DFT results

## Al1 N1(001) (No. 225), slab thickness = 6.1 Å
LDA results
electron affinity: 1.8 eV
observed: Al1 N1 (wurtzite, P63mc): electron affinity = 1.9 eV (298 K)

## Fe1 Ge4 Mn1 (No. 97)
PBEsol results
remark: without LO-TO splitting
highest zone-center phonon: 334 cm⁻¹

## Al2 Ge1 Si1 Y2 (No. 12), As dopant on a Ge site, x_As = 16.7%
r²SCAN results
density of states within about 0.4 eV of the Fermi level: 0.262 states/eV per atom

## Cd3 Se1 Te2 (No. 156), I dopant on a Se site (site 1 of 2), 1 of 6 replaced
PBEsol results
lattice constant a: 4.541 Å
lattice constant c: 22.14 Å
mean distance from the doped site to its 4 nearest neighbours: 3.062 Å
change in volume per atom: 2.445 %

## Mo(110), slab thickness = 19.8 Å
PBE results
density of states within about 0.2 eV of the Fermi level: 0.753 states/eV per atom

## B1 N1 (No. 187)
rev-vdW-DF2 results
remark: doubtful
hole mass (harmonic mean over directions): 0.932 m_e

## anti-CdI2-type Ag2O(11-20), slab thickness = 7.7 Å
LDA results
remark: doubtful: it includes the strain energy of another functional's geometry
surface energy: 1.3 J/m²

## Ge1 O8 Si2 Sn1 (No. 35), neutral Sn-on-Si antisite (site 2 of 2), vs. pure elements, 24 atoms/cell
PBE results
remark: doubtful
formation energy: 4.0 eV

## GaAlN2 (P3m1), (11-20) surface, 6.2 Å film
LDA results
surface energy: 2.3 J/m²

## C1 Si2 (No. 44), neutral Si vacancy (next to 2 C), 30-atom host supercell, Si-rich regime
AM05 results
remark: doubtful: it includes the strain energy of another functional's geometry
formation energy: 0.7 eV

## diamond (C), substitutional B dopant, 1 of 54 replaced
PBEsol+D3(BJ) results
remark: doubtful: it includes the strain energy of another functional's geometry
substitution energy: 1.2 eV

## Ni3 Sb4 Zr3 (No. 220), neutral Sb self-interstitial, vs. pure elements, 40 atoms/cell
PBEsol results
formation energy: 4.5 eV

## Ca1 Ge1(001) (No. 63), slab thickness = 7.9 Å
LDA results
density of states within about 0.2 eV of the Fermi level: 0.471 states/eV per atom

## Cu2 O4 S1 (No. 70), atomically thin sheet, layer count 2
r2SCAN+D3(BJ) results
cleavage energy: 0.6 J/m²

## Li2 O6 Te1 Zr1 (No. 146), Se dopant on a Te site, 1 of 4 replaced
HSE06 results
computed widest gap near the Fermi level: 3.970 eV
computed gap between filled and empty levels: 3.970 eV
observed: undoped Li2 O6 Te1 Zr1 (R3): band gap = 4.06 eV

## Al1 Sb1, (100) slab, roughly 14 angstroms thick
LDA results
work function: 4.3 eV

## Mo1 O6 W1 (No. 6)
PBE results
remark: doubtful: it includes the strain energy of another functional's geometry
formation energy: -2.0 eV per atom

## RhNiAl2 (P4/mmm), (110) surface, 6.3 Å film
revPBE results
work function: 4.5 eV

## Cd4 Se3 Te1 (No. 215)
PET-MAD-S 1.6+D3(BJ) (machine-learned potential) results
formation energy: -0.7 eV per atom

## Au5 Sn1 (No. 155), Sb dopant on a Sn site, 1 of 4 replaced
PBEsol results
remark: doubtful
density of states within about 0.4 eV of the Fermi level: 0.255 states/eV per atom

## Hf1 Mo2 N6 Ti2 Zr1 (No. 6)
MACE-MPA-0 (machine-learned potential) results
bulk modulus: 244 GPa

## MoAlB MAB phase (Cmcm), Cl substituting for B, 1 in 10
r²SCAN results
substitution energy: 6.6 eV

## Al1 Ga7 P8 (No. 115), C dopant on a P site (site 4 of 4), x_C = 6.25%
PBEsol results
lattice constant a: 3.811 Å
lattice constant c: 21.49 Å
mean distance from the doped site to its 4 nearest neighbours: 2.008 Å
change in volume per atom: -3.201 %

## ZrCl3 (P63/mcm)
LDA results
remark: doubtful
density of states within about 0.4 eV of the Fermi level: 0.292 states/eV per atom

## Hf1 O8 Zr3 (No. 38), neutral Zr vacancy (site 1 of 2), calculated in a cell of 24 atoms
HSE06@PBE results
computed widest gap near the Fermi level: 3.256 eV
computed gap between filled and empty levels: 1.511 eV
net spin moment of the cell: 4 μB
largest spin moment on one atom: 0.419 μB

## C2 Hf1 Zr1 (No. 166), neutral C vacancy, calculated in a cell of 28 atoms
PBE results
density of states within about 0.4 eV of the Fermi level: 0.195 states/eV per atom

## InAl2P2As (P3m1), Pb substituting for In, 1 in 4
rSCAN results
remark: doubtful: the moment doesn't fit the electron count, so bands are partly filled on this k-mesh
net spin moment of the cell: 0.778 μB
largest spin moment on one atom: 0.098 μB

## N8 Pb1 Si5 (No. 166), C dopant on a N site (next to 1 Pb and 3 Si), 1 of 16 replaced
PBEsol results
lattice constant a: 5.674 Å
lattice constant c: 14.25 Å
mean distance from the doped site to its 4 nearest neighbours: 1.940 Å
change in volume per atom: 0.634 %

## Mo1 Te4 W1 (No. 59), atomically thin sheet, thickness 1 layer
PBE results
remark: doubtful: it includes the strain energy of another functional's geometry
formation energy: -0.1 eV per atom

## PdNiSi2 (P21/m), neutral Ni-on-Si antisite (6-fold site), 32-atom cell, from the pure elements
PBE results
formation energy: 1.4 eV

## Se4 Sn1 Ta1 (No. 164), Bi dopant on a Ta site, 1 of 4 replaced
r2SCAN+rVV10 results
density of states within about 0.4 eV of the Fermi level: 0.210 states/eV per atom

## Hf1 Ni3(0001) (No. 194), slab thickness = 10.7 Å
PBE results
computed band gap: 0.0 eV